First-principles data

PET-MAD-S 1.6 (machine-learned potential) predicts that Cs2ThSnS4 in #10 has a shear modulus (VRH average) of 22.37 GPa, a Young's modulus E in the Hill approximation of 55.52 GPa, a Poisson's ratio (Hill) of 0.241, a speed of sound (longitudinal, polycrystalline) of 3.660 km/s, a vt (polycrystal) of 2.139 km/s and a θD from the mean sound velocity of 223.3 K.
GGA-PBEsol predicts that PtAl in #10 (remark: doubtful: it relaxed to a cell whose proportions differ from the given one's by over 8%) has a theoretical VBM–CBM gap of 0.00 eV. As measured, PtAl (P213) has a band gap of 0 eV (a metal, no gap).
r²SCAN predicts that HgZn4S3Te2 in #44 has a min. optical phonon freq. at Γ (imag. as negative) of 20.09 cm^-1.
HSE predicts that InGaAl3P5 in #44 has a theoretical VBM–CBM gap of 2.24 eV.
r²SCAN gives Ti6AuPd in #200 a volume of 16.2 Å³/atom.
AFQMC gives NaCdAsO4 in #82 a cohesive energy (E_coh) of 3.901 eV atom⁻¹.
GGA-PBEsol gives PdRh2 in #71 a min. optical phonon freq. at Γ (imag. as negative) of 142.1 cm^-1, a λ of 0.422 and an electronic mean free path at T = 300 K of 4.931 nm.
r²SCAN predicts that Na2BiOF5 in #107 has a volume of 16.7 Å³/atom.